Task: estimate the PBEsol result for monoclinic ZrYBa2O6 in C2/m ((001)-plane biaxial strain: -1.2%).
Answer: average volume per atom 15 A^3/atom

Task: estimate the r2SCAN result for Pt2Mo-type Ni2V (+3% uniaxial strain parallel to [001]).
Answer: average volume per atom 11 A^3/atom
Experimentally, unstrained Ni2V (Immm) has a volume of 11.57 Å³/atom (diffraction).

Task: estimate the PET-OMAD-S (machine-learned potential) result for tetragonal AuBr in I4_1/amd.
Answer: average volume per atom 28 A^3/atom
In experiments on it, the volume is 27.85 Å³/atom (diffraction).

Q: What does PBEsol give for BeHg3S4 in P-43m?
A: The average volume per atom is 22 A^3/atom.

Q: What does MACE-MPA-0 (machine-learned potential) give for cubic Y3CdC in Pm-3m?
A: The average volume per atom is 24 A^3/atom.

Task: estimate the vdW-DF2 result for tetragonal TlKH2F4 in I422.
Answer: average volume per atom 15 A^3/atom

Task: estimate the r²SCAN+rVV10 result for monoclinic SnBa4SiO8 in Pm.
Answer: average volume per atom 18 A^3/atom

Q: What does r2SCAN give for cristobalite-type PNO in I2_12_12_1?
A: The average volume per atom is 12 A^3/atom.

Task: estimate the PBEsol result for tetragonal ordered Cd0.25Hg0.75Te in I-42m.
Answer: average volume per atom 34 A^3/atom

Task: estimate the MACE-MPA-0 (machine-learned potential) result for RuAl4 in P-6m2.
Answer: average volume per atom 15 A^3/atom

Task: estimate the MACE-MPA-0 (machine-learned potential) result for tetragonal PtTi2 in I4/mmm.
Answer: average volume per atom 16 A^3/atom

Task: estimate the HSE06 result for tetragonal Ca2GeTe2F2 in P-4m2.
Answer: average volume per atom 24 A^3/atom

Task: estimate the PBEsol result for cubic RhRb3H6 in Fm-3m (-0.8% uniaxial strain parallel to [110]).
Answer: average volume per atom 16 A^3/atom

Q: What does MACE-MPA-0 (machine-learned potential) give for monoclinic ordered Mo0.5W2.5Pt in C2/m?
A: The average volume per atom is 16 A^3/atom.

Q: What does SevenNet-l3i5 (machine-learned potential) give for hexagonal WB4 in P6_3/mmc?
A: The average volume per atom is 8 A^3/atom.

Task: estimate the MACE-MPA-0 (machine-learned potential) result for monoclinic AlAgGeSe2S2 in C2.
Answer: average volume per atom 24 A^3/atom

Q: What does r2SCAN give for SbAlO3 in R3m?
A: The average volume per atom is 11 A^3/atom.

Task: estimate the PBEsol+D3(BJ) result for hexagonal AgCN in P6mm.
Answer: average volume per atom 15 A^3/atom

Task: estimate the GFN1-xTB (tight binding) result for α-Ga2O3 in R-3c.
Answer: average volume per atom 10 A^3/atom
Experimentally, Ga2O3 (C2/m) has a volume of 10.44 Å³/atom (273 K, diffraction).

Q: What does r2SCAN give for orthorhombic Mo3TaTi2 in Cmmm (+2% uniaxial strain parallel to [100])?
A: The average volume per atom is 16 A^3/atom.

Q: What does r2SCAN give for tetragonal ZnCu2Cl4 in P-42m?
A: The average volume per atom is 21 A^3/atom.

Task: estimate the HISS result for monoclinic NbSb4 in C2/c.
Answer: average volume per atom 27 A^3/atom

Q: What does r²SCAN+D3(BJ) give for orthorhombic GeH3Cl in Cmc2_1 (under 1.5 GPa)?
A: The average volume per atom is 14 A^3/atom.

Q: What does r²SCAN+SOC give for Sc3Zn4Si2 in P-62m?
A: The average volume per atom is 16 A^3/atom.

Task: estimate the r2SCAN result for ZrTe in P-6m2 (+2.4% biaxial strain in the (10-10) plane).
Answer: average volume per atom 25 A^3/atom
When unstrained ZrTe (P-6m2) is measured, the volume is 23.63 Å³/atom (diffraction).

Q: What does r2SCAN give for orthorhombic PtSiGe in Pmn2_1?
A: The average volume per atom is 17 A^3/atom.

Task: estimate the PBEsol result for stannite SnCdCu2Se4 in I-42m (+3% uniaxial strain parallel to [001]).
Answer: average volume per atom 24 A^3/atom
Experimentally, unstrained SnCdCu2Se4 (I-42m) has a volume of 24.26 Å³/atom (diffraction).

Q: What does SevenNet-0 (machine-learned potential) give for monoclinic ZrCaGeO5 in C2/c?
A: The average volume per atom is 14 A^3/atom.

Task: estimate the PET-MAD-S 1.6+D3(BJ) (machine-learned potential) result for trigonal SnZrSSe3 in P3m1 (under 1 GPa).
Answer: average volume per atom 24 A^3/atom

Q: What does PET-OMat-S (machine-learned potential) give for triclinic Co4As2P2SeS3 in P1?
A: The average volume per atom is 14 A^3/atom.

Q: What does SCAN+rVV10 give for GeSi5 in Imm2?
A: The average volume per atom is 20 A^3/atom.

Task: estimate the MS2 result for Al6P5As in P3m1.
Answer: average volume per atom 21 A^3/atom